{"formula": "cubic perovskite BaNbO3", "sg": "Pm-3m", "case": "at 5 GPa", "xc": "WC", "calculated VBM–CBM gap [eV]": 0.00}
{"formula": "PbSn4SeTe4", "sg": "I4mm", "case": "+3% biaxial strain in the (100) plane, other dimensions held", "xc": "r²SCAN", "strain energy E_s [meV atom⁻¹]": 12.17, "⟨σ_∥⟩ (tension positive) [GPa]": 1.876}
{"formula": "FrRbK2OBr2", "sg": "I4mm", "xc": "SCAN+rVV10", "E_form [eV/atom]": -1.75}
{"formula": "Sn2HfTe6", "sg": "R-3", "case": "2 GPa", "xc": "r2SCAN+D3(BJ)", "cell length a [Å]": 7.143, "unit cell dimension c [Å]": 18.50, "ρ_calc [g cm⁻³]": 7.200, "average nearest-neighbor distance ⟨d_NN⟩ [Å]": 2.884, "avg. NN distance at the Te site (3 neighbors) [Å]": 2.925}
{"formula": "Sc6Co3NiZn2", "sg": "I4mm", "xc": "PBEsol", "near-Fermi-level density of states (DOS, window half-width ≈ 0.4 eV) [states/eV per atom]": 0.641, "spin polarization near the Fermi level [%]": 2.74, "Hill shear modulus [GPa]": 48.00, "Hill Young's modulus E_H [GPa]": 125.1, "Γ-point frequency of the computational cell's topmost phonon branch [cm⁻¹]": 284.8, "maximum site-projected spin moment [μB]": 0.457}
{"formula": "perovskite KMgF3", "sg": "Pm-3m", "case": "+1.12% shear strain between [001] and [110]", "experiment": "unstrained KMgF3 (Pm-3m): thermal conductivity = 10 W/(m K) (295 K)", "xc": "PBEsol", "wavenumber of the lowest-lying optical phonon at the Brillouin zone centre (negative if imaginary) [cm⁻¹]": 143.5, "direction-averaged lattice contribution to the thermal conductivity at 300 K [W m⁻¹ K⁻¹]": 6.109, "lattice thermal conductivity (κ_xx + κ_yy + κ_zz)/3 at 300 K with one isotope per element [W m⁻¹ K⁻¹]": 6.158}
{"formula": "AlVO4", "sg": "Cmcm", "case": "on the lattice of ScVO4", "xc": "HISS+SOC", "calculated lowest direct bandgap [eV]": 5.065}
{"formula": "zirconium(IV) sulfide (ZrS2)", "sg": "R-3m", "case": "+1% equibiaxial strain in (0001)", "xc": "LDA", "strain energy E_s [meV atom⁻¹]": 2.288, "⟨σ_∥⟩ (tension positive) [GPa]": 1.663}
{"formula": "Cu2Li3", "sg": "Fmmm", "xc": "PBEsol", "volume [Å3/atom]": 14.4}
{"formula": "Rb4IBr3F4", "sg": "Amm2", "xc": "PBEsol", "average high-frequency dielectric constant": 2.916, "long-wavelength refractive index n_∞ averaged over polarisation directions": 1.708}
{"formula": "Al2Ga3As3P2", "sg": "Cm", "case": "+1.5% [001]/[010] shear strain", "xc": "GW (G0W0 from PBEsol)", "calculated lowest direct bandgap [eV]": 1.965}
{"formula": "GaV6Sb", "sg": "Pm-3", "xc": "PBEsol", "E_form [eV/atom]": -0.21}
{"formula": "Mg4HgS5", "sg": "R3m", "xc": "PBEsol", "electron band mass [mₑ]": 0.20}
{"formula": "Zn3MgNa2Rb2As4", "sg": "Fmm2", "case": "1.5 GPa", "xc": "PBEsol", "remark": "without LO-TO splitting", "highest Γ-point phonon frequency [cm⁻¹]": 306}
{"formula": "CuPtS2", "sg": "Pmna", "xc": "r²SCAN", "near-Fermi-level density of states (DOS, window half-width ≈ 0.2 eV) [states/eV per atom]": 0.299}
{"formula": "PtBa2O4", "sg": "Cmmm", "xc": "PBEsol", "remark": "doubtful: the gap is so narrow that the bands may be inverted", "hole effective mass (harmonic mean over directions) [mₑ]": 1.085}
{"formula": "ilmenite TiNiO3", "sg": "R-3", "experiment": "saturation moment per atom = 0.446 μB (in a saturating field, 1.5 K, pulsed-field magnetisation)", "xc": "vdW-DF2", "remark": "not the ground state", "magnetic moment [μB per atom]": 0.40}
{"formula": "ZrHf2S2Te2Se2", "sg": "C2/m", "xc": "r²SCAN", "calculated VBM–CBM gap [eV]": 0.00}
{"formula": "Li2RbCsBr3Cl", "sg": "Amm2", "xc": "PBEsol", "average high-frequency dielectric constant": 2.780, "long-wavelength refractive index n_∞ averaged over polarisation directions": 1.667}
{"formula": "In2AlP3", "sg": "P6322", "xc": "PBEsol", "remark": "doubtful: the cell and its end members may not have kept one structure", "mixing energy relative to AlP and InP in the P63/mmc structure [meV atom⁻¹]": 68.12}
{"formula": "alpha-Si3N4", "sg": "P31c", "case": "+4.5% biaxial strain in the (11-20) plane", "experiment": "unstrained Si3N4 (P31c): volume = 10.49 Å³/atom (diffraction)", "xc": "PET-OMat-S (machine-learned potential)", "volume [Å3/atom]": 11.3}
{"formula": "Sc2CuAg2", "sg": "I4/mmm", "xc": "HSE06", "calculated VBM–CBM gap [eV]": 0.00}
{"formula": "PtNiNb", "sg": "C2/c", "xc": "PBEsol", "near-Fermi-level density of states (DOS, window half-width ≈ 0.4 eV) [states/eV per atom]": 0.687, "Hill shear modulus [GPa]": 91.14, "Hill Young's modulus E_H [GPa]": 243.2, "Γ-point frequency of the computational cell's topmost phonon branch [cm⁻¹]": 280.2, "mixing energy relative to NbPt2 and NbNi2 in the Immm structure [meV atom⁻¹]": -7.467, "Poisson's ratio (Hill)": 0.334}
{"formula": "CuSr2O2I", "sg": "R-3m", "xc": "r²SCAN", "Hill shear modulus [GPa]": 20.37, "Hill Young's modulus E_H [GPa]": 53.83, "elastic constant C11 [GPa]": 84.17, "elastic constant C12 [GPa]": 39.40, "elastic constant C13 [GPa]": 29.87}